monoclinic HfO2 in P21/c, Cd substituting for Hf, 12.5% Cd | r2SCAN0 | calculated largest eigenvalue gap in the neighborhood of the Fermi level 4.238 eV | total spin moment ms of the cell 2 μ_B | maximum spin magnetic moment on a single atom 0.587 μ_B [measured: undoped HfO2 (monoclinic, P21/c): band gap 5.7 eV]
monoclinic HCuTlSeO₅ in P2₁/m, Tl-site Pb, 1 in 4 | HISS (remark: not the ground state; doubtful) | calculated largest eigenvalue gap in the neighborhood of the Fermi level 2.839 eV
titanite-type CaGe₂O₅ in C2/c | MGGAC | calculated largest eigenvalue gap in the neighborhood of the Fermi level 3.919 eV | calculated occupied-unoccupied gap 3.919 eV
SrCaSn2O6 in Pmn21 | DD-PBE0 | calculated largest eigenvalue gap in the neighborhood of the Fermi level 4.577 eV | calculated occupied-unoccupied gap 4.577 eV
chalcopyrite CdGeP2 in I-42d | r2SCAN+D3(BJ)-ATM | calculated largest eigenvalue gap in the neighborhood of the Fermi level 1.326 eV | calculated occupied-unoccupied gap 1.326 eV [measured: band gap 1.8 eV]
chalcopyrite cadmium germanium diarsenide, Cd-site Ru, 1 in 10 | hybrid DFT (HSE06) | calculated largest eigenvalue gap in the neighborhood of the Fermi level 0.497 eV | calculated occupied-unoccupied gap 0.000 eV [measured: undoped CdGeAs2 (I-42d): band gap 0.53 eV]
ilmenite-type lithium metaniobate | B3LYP | calculated largest eigenvalue gap in the neighborhood of the Fermi level 5.804 eV | calculated occupied-unoccupied gap 5.804 eV [measured: LiNbO3 (R3c): band gap 4.0 eV (approximate value)]
BiFeO3 in R-3 | hybrid DFT (HSE06) | calculated largest eigenvalue gap in the neighborhood of the Fermi level 3.033 eV | calculated occupied-unoccupied gap 3.033 eV | maximum spin magnetic moment on a single atom 4.206 μ_B [measured: BiFeO3 (R3c): ordered moment 3.75 μB (for Fe)]
CuZnF5 in C2/c, neutral Zn vacancy, 28-atom cell | hybrid DFT (HSE06) (remark: not the ground state; doubtful) | calculated largest eigenvalue gap in the neighborhood of the Fermi level 0.728 eV
rhombohedral BaZnCr₂O₈ in R3̄, neutral O monovacancy (2-fold site), 36-atom cell | DFT-PBEsol (remark: doubtful) | calculated largest eigenvalue gap in the neighborhood of the Fermi level 1.835 eV
orthorhombic B₃N₂P in C222, neutral N antisite on the P site, 24-atom cell | HISS | calculated largest eigenvalue gap in the neighborhood of the Fermi level 3.581 eV | calculated occupied-unoccupied gap 3.581 eV
monoclinic Rb₂Mn₃S₄ in C2/m, neutral Rb self-interstitial, 36-atom cell | hybrid DFT (HSE06) (remark: not the ground state) | calculated largest eigenvalue gap in the neighborhood of the Fermi level 1.742 eV | total spin moment ms of the cell 59 μ_B | maximum spin magnetic moment on a single atom 4.417 μ_B
orthorhombic BaVO₃Cl in Pnma, Cl-site S, 1 in 8 | hybrid DFT (HSE06) | calculated largest eigenvalue gap in the neighborhood of the Fermi level 2.073 eV | calculated occupied-unoccupied gap 2.073 eV | total spin moment ms of the cell 1 μ_B
chalcopyrite silver aluminum diselenide in I4̄2d, Al-site Ti, 1 in 10 | BEEF-vdW | calculated largest eigenvalue gap in the neighborhood of the Fermi level 1.083 eV | calculated occupied-unoccupied gap 0.325 eV [measured: undoped AgAlSe2 (chalcopyrite, I-42d): band gap 2.55 eV]
CsKPdH2 in I4mm, neutral H vacancy (5-fold site), 25-atom cell | MS-PBEl | calculated largest eigenvalue gap in the neighborhood of the Fermi level 0.843 eV | calculated occupied-unoccupied gap 0.843 eV
trigonal CdHg₂ZnS₄ in P3m1 | DFT (r2SCAN) | calculated largest eigenvalue gap in the neighborhood of the Fermi level 0.540 eV | calculated occupied-unoccupied gap 0.540 eV